When RhVO4 (space group P2/c) is calculated with r²SCAN, the formation energy per atom is -1.8 eV atom⁻¹.

We ran r²SCAN+rVV10 on AuAgBaTe2 (space group Pnma, orthorhombic) and found that its rigidity modulus is 16.9 GPa and its Young's modulus of elasticity is 45 GPa.

We ran HSE06 on LuLa2Cl9 (space group Cmcm, orthorhombic) and found that its net spin moment is 0.0 Bohr magnetons per atom.

When SnPbCs2 (space group Pmmn, orthorhombic) is calculated with r²SCAN+rVV10, the net spin moment is 0.0 Bohr magnetons per atom.

We ran r²SCAN+rVV10 on Hf2ON2 (space group I-42d, tetragonal) and found that its ρ_calc is 10.42 g/cm³, its energy relative to competing phases is 165 meV atom⁻¹ and its cohesive energy E_c is 7.53 eV atom⁻¹.

We ran r²SCAN+rVV10 on CuRbCsSb (space group Ama2, orthorhombic) and found that its formation energy per atom is -0.4 eV atom⁻¹.

We ran rev-vdW-DF2 on GaPt3Ca2 (space group R-3m, rhombohedral) and found that its formation energy per atom is -1.0 eV atom⁻¹.

As measured, As (R-3m) has a cohesive energy of 2.96 eV per atom (experimental). As measured, As (gray arsenic (α), R-3m) has a density of 5.73 g/cm³. When arsenic (As) (space group P2/m, monoclinic) is calculated with r²SCAN, the ρ_calc is 4.71 g/cm³, the energy relative to competing phases is 18 meV atom⁻¹, the cohesive energy E_c is 2.86 eV atom⁻¹ and the density of states at the Fermi energy is 0.05 per eV per atom.

We ran r²SCAN on PbBi2CuO5 (space group P-1) and found that its theoretical smallest valence-to-conduction band separation at the same k-point is 1.47 eV.

We ran r²SCAN on Pd3Co (space group P63/mmc, hexagonal) and found that its atomic volume is 14 Å³ per atom.

We ran r²SCAN on WTa2 (space group I4/mmm, tetragonal) and found that its rigidity modulus is 62 GPa and its Young's modulus of elasticity is 171 GPa.

When AsO2Cl3 (space group P21) is calculated with r²SCAN+D4, the ρ_calc is 2.65 g/cm³ and the energy relative to competing phases is 156 meV atom⁻¹.

We ran r²SCAN on CoZnGe (space group Imm2) and found that its atomic volume is 14 Å³ per atom.

We ran r²SCAN0 on RbCaF3 (space group I4/mcm) and found that its net spin moment is 0.0 Bohr magnetons per atom.

We ran r²SCAN on Ru5Li4Ge3 (space group P3m1, trigonal) and found that its atomic volume is 13 Å³ per atom.

In experiments on Cu2CsBr3 (Cmcm), the optical gap is 3.89 eV (powder, photoluminescence excitation peak at room temperature). We ran HSE06 on Cu2CsBr3 (space group Cmcm, orthorhombic) and found that its theoretical E_gap is 3.0 eV.